DFT results

We ran r²SCAN+rVV10 on trigonal ScTi2Se6 in P-31m (element: Mg) and found that its mean binding energy of magnesium atoms in the host's interstices is 2.67 eV, its average Mg intercalation voltage is 1.34 V, its volumetric strain ΔV/V0 due to filling with Mg is 9.4 %, its moles of Mg atoms taken up per mole of host formula units is 1 and its ΔE vs. competing phases (Mg-filled host) is 36 meV per atom. When tetragonal AgBS2 in I-42d is calculated with r²SCAN, the compression modulus is 99 GPa. We ran r²SCAN on a (221) slab of cubic VMo in Fd-3m and found that its E_surf is 3.2 J m-2. We ran HSE06 on tetragonal Cs4MnFe3O8 in P4_2/m and found that its calculated E_gap is 2.7 eV. When D022 TiAl3 in I4/mmm is calculated with r²SCAN, the formation energy from the elements is -0.4 eV atom⁻¹. In experiments on it, the formation enthalpy is -147.7 kJ/mol (298 K, direct reaction calorimetry). We ran r²SCAN on hexagonal Mn6PbSn in P-6m2 and found that its magnetic moment is 1.0 μB/atom. We ran r²SCAN+rVV10 on orthorhombic Y3AlSb4 in Pnma and found that its mass density is 5.60 g cm⁻³, its ΔE vs. competing phases is 166 meV per atom, its cohesive energy is 4.44 eV atom⁻¹ and its electronic DOS g(EF) is 0.05 per eV per atom. We ran the RPA on the volume (on r²SCAN's orbitals) on tetragonal Ba2TeF2 in I4/mmm and found that its RPA atomic volume is 26.56 Å³/atom. When the (001) surface of LiBe4P3 in I-4m2 is calculated with r²SCAN, the VBM depth below vacuum is 4.0 eV. When Ni3IrO5 in Pm is calculated with r²SCAN+U, the formation energy from the elements is -1.1 eV atom⁻¹. We ran r²SCAN+U on monoclinic HoCdMnScO6 in Pc (remark: 4f levels left out) and found that its calculated direct gap Eg^dir is 2.67 eV. When triclinic FePtInO5 in P-1 is calculated with r²SCAN+U, the cell volume per atom is 12 Å³/atom. We ran r²SCAN+U on orthorhombic Mn3VO4 in Cmmm and found that its mass density is 5.41 g cm⁻³ and its ΔE vs. competing phases is 35 meV per atom. When rhombohedral Al6Ge in R-3m is calculated with r²SCAN, the cell volume per atom is 16 Å³/atom. When cubic KBaNbMoO6 in P-43m is calculated with r²SCAN, the shear modulus is 113 GPa and the Young's modulus E is 281 GPa. We ran r²SCAN on a (001) slab of triclinic KCoO2 in P1 (remark: may be polar) and found that its E_surf is 0.4 J m-2.